Simulation summary

At the the Hubbard-I limit (on PBEsol, with multiplets scaled to measurement) level, Ce2Ru2Sn in Cmmm shows a valence of the f ion in the Hubbard-I limit of 3 and a Hubbard-I excitation energy for fⁿ → fⁿ⁺¹ + valence-band hole of 4.3 eV.